First-principles data

Q: What does PBEsol give for a (001)-oriented film of TiGe₂ (titanium digermanide) (~11 Å thick)?
A: The work function is 4.12 eV.

Q: What does PBEsol give for Zr4CN3 (space group Pm-3m)?
A: The volume is 12.0 Å³ per atom.

Q: What does PBE give for the (0 1 0) face of ordered Hf₀.₅Ti₀.₅Si₂ (space group Amm2) (7.2 Å thin film)?
A: The mean distance to the nearest neighbour is 2.498 Å, the distance between the film's outermost nuclei is 6.038 Å and the shortest distance between two atoms is 2.369 Å.

Q: What does SevenNet-l3i5 (machine-learned potential) give for Si substituting for B (site 2 of 2) in Al2BAs3 (space group P3m1) (1 in 6)?
A: The substitution energy is -1.17 eV.

Task: estimate the SCC-DFTB (tight binding) result for the (1 1 0) face of fcc metallic silver (17.6 Å thin film).
Answer: surface energy 1.22 J/m²
Experimentally, Ag (Fm-3m) has a mean surface energy of 1.14 J/m².

Q: What does RPBE give for In substituting for Cd (site 2 of 2) in CdZn2Se3 (space group P3m1) (1 in 6) (remark: doubtful: the moment doesn't fit the electron count, so bands are partly filled on this k-mesh)?
A: The net spin moment of the cell is 0.778 μB and the largest spin moment on one atom is 0.186 μB.

Q: What does PBE give for the (110) surface of VNbC2 (space group P4/mmm) (6.5 Å film)?
A: The mean distance to the nearest neighbour is 2.097 Å, the distance between the film's outermost nuclei is 4.493 Å and the shortest distance between two atoms is 1.976 Å.

Q: What does PBEsol give for a neutral Mn-on-Sn antisite in MnTi2SnO6 (space group R3) (40-atom cell)?
A: The net spin moment of the cell is 25 μB and the largest spin moment on one atom is 4.410 μB.

Q: What does r2SCAN+D3(BJ) give for bismuth replacing tin (site 3 of 3) in hafnium tin sulfide HfSn₃S₈ (space group Cm) (substitution level 1/6) (remark: doubtful: the moment doesn't fit the electron count, so bands are partly filled on this k-mesh)?
A: The net spin moment of the cell is 0.627 μB and the largest spin moment on one atom is 0.066 μB.

Q: What does rev-vdW-DF2 give for the titanium molybdenum telluride TiMoTe₄ (space group P-6m2) (+1.5% biaxial strain in the (0001) plane)?
A: The lattice constant a is 3.691 Å and the lattice constant c is 13.61 Å.

Q: What does PBEsol give for the (0001) face of hexagonal diamond elemental tin (H-terminated 15.1 Å slab)?
A: The density of states within about 0.2 eV of the Fermi level is 0.028 states/eV per atom and the surface energy relative to the bulk and H2 molecules is 0.374 J/m².

Task: estimate the PBEsol result for silicon replacing indium (site 1 of 2) in ordered In₀.₄Ga₀.₆As (space group Cm) (substitution level 1/6).
Answer: lattice constant a 7.159 Å, lattice constant b 4.132 Å, lattice constant c 16.79 Å, mean distance from the doped site to its 4 nearest neighbours 2.392 Å and change in volume per atom -1.272 %

Task: estimate the PBE result for a neutral Fe vacancy (site 2 of 2) in PbFe2ZrO6 (space group R3) (30-atom cell) (remark: not the ground state).
Answer: spin polarisation near the Fermi level -43.40 %, net spin moment of the cell 19.99 μB and largest spin moment on one atom 3.560 μB

Q: What does PBE give for Cu substituting for Mg (site 2 of 2) in Mg4ZrN4 (space group P-43m) (1 in 16)?
A: The net spin moment of the cell is 0.999 μB and the largest spin moment on one atom is 0.164 μB.

Q: What does PBEsol give for the (0 1 0) face of SnSi₃CGe₃ (space group Cm) (3.8 Å thin film)?
A: The mean distance to the nearest neighbour is 2.186 Å, the distance between the film's outermost nuclei is 2.842 Å and the shortest distance between two atoms is 1.841 Å.

Q: What does LDA give for CuInTe2 (space group I-42d)?
A: The volume is 28.4 Å³ per atom.
Experiment gives it a volume of 29.33 Å³/atom (diffraction).